{"formula": "LaPb3", "sg": "Pm-3m", "case": "at 8 GPa", "xc": "PBE", "remark": "doubtful", "average v_F [10⁵ m/s]": 5.533}
{"formula": "RbLaS2", "sg": "R-3m", "xc": "PBEsol", "V/N [Å³/atom]": 29.7, "experiment": "volume = 30.54 Å³/atom (293 K, diffraction)"}
{"formula": "bcc strontium", "xc": "PBEsol", "intrinsic resistivity at 300 K [μΩ cm]": 20.8, "experiment": "Sr (fcc, Fm-3m): resistivity = 13.4 μΩ cm (293 K)"}
{"formula": "TaNbSi", "sg": "P3m1", "xc": "PBEsol", "intrinsic resistivity at 300 K [μΩ cm]": 22.7}
{"formula": "CdHgSe2", "sg": "P3m1", "xc": "PBEsol", "G_Hill [GPa]": 14.03, "VRH Young's modulus [GPa]": 38.59, "elastic modulus C11 [GPa]": 71.57, "elastic modulus C12 [GPa]": 45.22, "elastic modulus C13 [GPa]": 37.14, "elastic modulus C33 [GPa]": 81.40}
{"formula": "boron nitride (BN)", "sg": "Fmm2", "xc": "LDA", "remark": "doubtful: it includes the strain energy of another functional's geometry", "energy relative to zinc blende [meV atom⁻¹]": 66.15}
{"formula": "gallium monoarsenide (GaAs)", "case": "ε_biax = -3% in the (001) plane", "xc": "GW (G0W0@PBE)", "theoretical minimum direct energy gap [eV]": 1.490, "experiment": "unstrained GaAs (cubic, F-43m): band gap = 1.42 eV (direct)"}
{"formula": "indium metal (In)", "sg": "I4/mmm", "case": "[001]–[100] shear strain: +4.5%", "xc": "PBE", "remark": "doubtful: the k-mesh, or the interpolation on it, may be too coarse", "direction-averaged Drude plasma frequency [eV]": 10.10, "ρ × λ (directional average) [10⁻¹⁶ Ω m²]": 7.481, "experiment": "unstrained In (I4/mmm): plasma energy = 10.9 eV (unrestricted Drude plus two-Lorentz fit)"}
{"formula": "AlB2-type lutetium diboride", "xc": "LDA (VWN)", "theoretical bandgap [eV]": 0.00}
{"formula": "zinc monoxide (ZnO)", "xc": "PBE", "theoretical minimum direct energy gap [eV]": 0.718, "experiment": "band gap = 3.2 eV (bulk)"}
{"formula": "TaWMoP3", "sg": "P3m1", "xc": "PBEsol", "resistivity–mean free path product in the basal plane [10⁻¹⁶ Ω m²]": 13.92, "bulk resistivity × MFP, c direction [10⁻¹⁶ Ω m²]": 10.83, "ν_H": 0.254, "polycrystalline longitudinal sound velocity [km/s]": 6.328, "aggregate shear-wave velocity V_S [km/s]": 3.633, "Debye temperature derived from elastic moduli [K]": 491.7}
{"formula": "nickeline (nickel monoarsenide)", "case": "-0.75% [0001] uniaxial strain", "xc": "PBEsol", "avg. transverse strain ε_T [%]": 0.248}
{"formula": "wurtzite zinc monosulfide", "case": "ε_biax = +3% in the (0001) plane", "xc": "PBEsol", "out-of-plane strain normal to (0001) [%]": -1.806}
{"formula": "hcp hafnium metal", "sg": "P63/mmc", "case": "pressurized to 3 GPa", "xc": "PBEsol", "bulk modulus B [GPa]": 125, "experiment": "Hf (P63/mmc) at ambient pressure: bulk modulus = 109 GPa (300 K)"}
{"formula": "AlIn3N4", "sg": "P-43m", "xc": "WC", "remark": "doubtful", "hole effective mass (harmonic mean over directions) [m0]": 0.961}
{"formula": "InGaN2", "sg": "R-3m", "xc": "PET-OMAD-S (machine-learned potential)", "G_Hill [GPa]": 89.18, "VRH Young's modulus [GPa]": 232.1, "elastic modulus C11 [GPa]": 321.2, "elastic modulus C12 [GPa]": 162.4, "elastic modulus C13 [GPa]": 99.22, "elastic modulus C33 [GPa]": 388.8}
{"formula": "RuCu2Al", "sg": "F-43m", "xc": "PBEsol", "ν_H": 0.357}
{"formula": "delafossite ScCuO2", "sg": "R-3m", "xc": "PBEsol", "elastic modulus C33 [GPa]": 392.4, "elastic modulus C44 [GPa]": 18.80, "ν_H": 0.359, "polycrystalline longitudinal sound velocity [km/s]": 6.741, "aggregate shear-wave velocity V_S [km/s]": 3.162, "Debye temperature derived from elastic moduli [K]": 455.4}
{"formula": "wurtzite mercury(II) sulfide", "xc": "PBE", "V/N [Å³/atom]": 27.0, "experiment": "HgS (F-43m): volume = 25.05 Å³/atom (diffraction)"}
{"formula": "InGaSb2", "sg": "P4/mmm", "xc": "PBEsol", "V/N [Å³/atom]": 25.5}
{"formula": "rock-salt ScN", "sg": "Fm-3m", "xc": "WC+SOC", "average DOS within approximately ±0.2 eV of the Fermi level [states/eV per atom]": 0.028}
{"formula": "rock salt strontium monoxide", "sg": "Fm-3m", "case": "ε_biax = -2% in the (001) plane", "xc": "PET-OMat-S (machine-learned potential)", "V/N [Å³/atom]": 17.1, "experiment": "unstrained SrO (Fm-3m): volume = 14.99 Å³/atom (diffraction)"}
{"formula": "HfSiC2", "sg": "P-4m2", "xc": "PBEsol", "remark": "without LO-TO splitting", "top zone-centre optical mode [1/cm]": 748}
{"formula": "TaNbP2", "sg": "P4/mmm", "xc": "MACE-MPA-0 (machine-learned potential)", "elastic modulus C44 [GPa]": 43.38, "ν_H": 0.290, "polycrystalline longitudinal sound velocity [km/s]": 5.611, "aggregate shear-wave velocity V_S [km/s]": 3.052, "Debye temperature derived from elastic moduli [K]": 410.8}